(110) C2GeSi surface in I-42d, no. 122, 11.1 Å film, hydrogen-capped by DFT-r2SCAN -> electron affinity 2.6 eV
As5Ga6Sb in P1, no. 1, neutral V(Ga) (site 6 of 6), 24-atom cell by DFT-PBEsol -> mean outward relaxation of the nearest neighbours around the defect -0.285 angstrom, largest atomic shift in the host crystal 0.501 angstrom
N3Sc2Y in P2/m, no. 10, neutral V(N) (site 3 of 4), 24-atom cell, from the pure elements by DFT (LDA) (remark: doubtful: it includes the strain energy of another functional's geometry) -> formation enthalpy 4.0 eV
AlGaSb2 in Cm, no. 8 by DFT-r2SCAN -> calculated band gap Eg 1.0 eV
Si3Sn in P1, no. 1 by DFT-PBEsol -> cell volume per atom 21 Å^3/atom
(11-20) 2H-LiNbS2 surface in P63/mmc, no. 194, 5.0 Å film by MACE-MPA-0 (machine-learned potential) -> E_surf 1.1 J m⁻²
monoclinic wolframite NbO4Sc by DFT-PBEsol -> formation energy per atom -3.2 eV per atom
Ge2HfO16Si2Sn3 in Pmm2, no. 25 by DFT-PBEsol -> calculated density 6.598 g cm⁻³, average nearest-neighbor distance 1.864 angstrom, lattice parameter a 6.389 angstrom, unit-cell edge length b 6.503 angstrom, unit cell dimension c 6.009 angstrom, average bond length from Sn to its 6 closest atoms 2.050 angstrom
SrCuSb in P63/mmc by DFT-PBEsol -> lattice parameter a 4.473 angstrom, unit cell dimension c 8.751 angstrom, calculated density 5.978 g cm⁻³, average nearest-neighbor distance 2.850 angstrom, shortest interatomic distance 2.583 angstrom; vs experiment: a = 4.527, c = 8.752 Å (powder, X-ray diffraction)
CaF8Mg3 in Pm-3m, no. 221 by DFT-r2SCAN (remark: doubtful: the cell and its end members may not have kept one structure) -> alloy formation enthalpy from the Fm-3m parent compounds CaF2 and MgF2 46.15 meV per atom
MgO4Zn3 in Pm, no. 6, Cu(Zn) (site 2 of 6), 1 in 12 by DFT-PBE -> calculated gap between the highest occupied and lowest unoccupied levels 0.755 eV
C4KLa in C2, no. 5 by DFT-PBEsol -> lattice parameter a 6.931 angstrom, unit-cell edge length b 4.887 angstrom, unit cell dimension c 7.461 angstrom